GGA-PBEsol gives Ti₂NbWCo₈ (space group Pmm2) (+2% biaxial strain in the (010) plane, other dimensions held) (remark: doubtful) a net magnetization of 0.3 Bohr magnetons per atom. GGA-PBEsol gives TlPO₃ (space group P4̄2₁c) a cell parameter a of 7.580 Å, a c lattice constant of 11.07 Å, a density of 5.916 g/cc, an average nearest-neighbor distance ⟨dNN⟩ of 1.774 Å, a distance from phosphorus to the closest atom in its first coordination shell of 1.497 Å and a maximum first-shell bond length around phosphorus of 1.626 Å. Experimentally, TlPO3 (P-421c) has a = 7.635, c = 11.087 Å. GGA-PBEsol predicts that an isolated sheet of HfSnS₂Se₂ (+1.5% biaxial strain in its plane) (remark: doubtful) has a vacuum work function of 6.2 eV. PBE+U gives an isolated sheet of CoCl₂ a highest spin moment of any atom of 2.680 Bohr magnetons. GGA-PBEsol predicts that ScNiZn (space group Cmcm) has a lowest optical phonon frequency at Γ (imaginary shown as negative) of 116.8 cm-1. GGA-PBE predicts that ZrTiGeSi₃ (space group C2) (-3% biaxial strain in the (001) plane, other dimensions held) has an average nearest-neighbor distance ⟨dNN⟩ of 2.606 Å, a distance from titanium to the closest atom in its first coordination shell of 2.631 Å and a maximum first-shell bond length around titanium of 3.284 Å. MACE-MPA-0 (machine-learned potential) predicts that NbVMn (space group Imma) has a Hill shear modulus of 79.77 GPa, a Young's modulus (Voigt–Reuss–Hill average) of 213.5 GPa, a Poisson's ratio (Voigt–Reuss–Hill average) of 0.338, a longitudinal sound velocity vl (polycrystalline) of 6.537 km/s, a speed of sound (shear waves, polycrystal) of 3.232 km/s and a θD^el of 443.9 K. PBE+D3 predicts that InGaP₂ (space group P3m1) (P3m1 order with 12% unlike pairs) (remark: doubtful: it includes the strain energy of another functional's geometry) has a configurational energy relative to the ordered P3m1 structure containing 25% unlike pairs of 10.62 meV per atom. PBE0 gives wurtzite AlSb (space group P63mc) a computed energy band gap of 2.3 eV. When AlSb (cubic, F-43m) is measured, the band gap is 1.62 eV (298 K). r²SCAN predicts that SrPbTi₂O₆ (space group P4/mmm) (-1.2% biaxial strain in the (001) plane) has a V/N of 12 Å^3/atom. r²SCAN predicts that NaCl-type LuBi has a DOS within ~0.2 eV of EF of 0.113 states/eV per atom. LDA gives LaRu₂Ge₂ (space group I4/mmm) (on the lattice of LaMn2Ge2) a computed energy band gap of 0.0 eV. GGA-PBEsol predicts that 4H-SiC (space group P6₃mc) (+1% uniaxial strain along [11-20]) has a cell parameter a of 3.086 Å, a c lattice constant of 10.09 Å, a density of 3.183 g/cc, an average nearest-neighbor distance ⟨dNN⟩ of 1.889 Å, a distance from silicon to the closest atom in its first coordination shell of 1.888 Å and a maximum first-shell bond length around silicon of 1.899 Å. Measurements on unstrained SiC (4-layer polytype, P63mc) find a density of 3.2 g/cm³ (ceramic, sintered, mixed 4H/6H, powder with 1.69 wt% O). Measurements on unstrained SiC (4H, P63mc) find a = 3.073, c = 10.115 Å. GGA-PBEsol predicts that VTiCN (space group P4/mmm) has a DOS within ~0.2 eV of EF of 0.510 states/eV per atom and an average Fermi velocity of 5.060 10⁵ m/s. RPBE gives GeSi₆C (space group Pm) a DOS within ~0.2 eV of EF of 0.084 states/eV per atom. MACE-MPA-0 (machine-learned potential) predicts that CdZnSSe (space group P3m1) has an enthalpy of formation of -0.7 eV/atom. PET-OMat-S (machine-learned potential) predicts that hexagonal close-packed Cs has a V/N of 116 Å^3/atom. When Cs (Im-3m) is measured, the volume is 111.66 Å³/atom (78 K, diffraction). MACE-MPA-0 (machine-learned potential) predicts that MnNi (space group R3̄m) has a V/N of 11 Å^3/atom. In experiments on MnNi (P4/mmm), the volume is 11.89 Å³/atom (diffraction). PBE+D3(BJ) predicts that trigonal Se has a V/N of 24 Å^3/atom. As measured, Se (P3221) has a volume of 27.10 Å³/atom (diffraction). r²SCAN gives simple cubic Sn a cell parameter a of 3.057 Å, a density of 6.900 g/cc and an average nearest-neighbor distance ⟨dNN⟩ of 3.057 Å. Measurements on Sn (β (white), I41/amd) find a density of 7.31 g/cm³ (293 K). MACE-MPA-0 (machine-learned potential) gives ZnSn₂GeO₄ (space group Cm) a V/N of 17 Å^3/atom. GGA-PBEsol predicts that Nb7V (space group P2/m) has a computed energy band gap of 0.0 eV. GGA-PBEsol predicts that TiNbCu₄ (space group Amm2) has a V/N of 13 Å^3/atom. GGA-PBEsol predicts that TiSiO4 (space group Cc) has a maximum zone-centre phonon frequency ω_max of the modelled cell of 1128 cm-1. SevenNet-l3i5 (machine-learned potential) gives LiBiO₃ (space group R3̄) a compression modulus of 63 GPa. LDA gives Si₃C₂Ge (space group Imm2) (-1% biaxial strain in the (001) plane) a DOS within ~0.2 eV of EF of 0.126 states/eV per atom. MACE-MPA-0 (machine-learned potential) gives Sn₂SiGeO₈ (space group Immm) a V/N of 11 Å^3/atom. HSEsol predicts that Sc₂GaAlO₆ (space group R3) (-3% biaxial strain in the (0001) plane) has a computed minimum vertical band gap of 6.437 eV. GGA-PBEsol gives GeSi₂P₄ (space group P2₁/m) (+2.4% biaxial strain in the (100) plane, other dimensions held) an average nearest-neighbor distance ⟨dNN⟩ of 2.286 Å, a distance from phosphorus to the closest atom in its first coordination shell of 2.243 Å and a maximum first-shell bond length around phosphorus of 2.400 Å. GGA-PBE gives Ge₂N₂O (space group Cmc2₁) (-1.6% biaxial strain in the (001) plane) a V/N of 14 Å^3/atom. As measured, unstrained Ge2N2O (Cmc21) has a volume of 13.68 Å³/atom (diffraction). r²SCAN gives a sheet of SnSe2 an electron affinity χ of 5.2 eV. revPBE predicts that hcp Sc has a DOS within ~0.2 eV of EF of 2.082 states/eV per atom and an average Fermi velocity of 2.217 10⁵ m/s.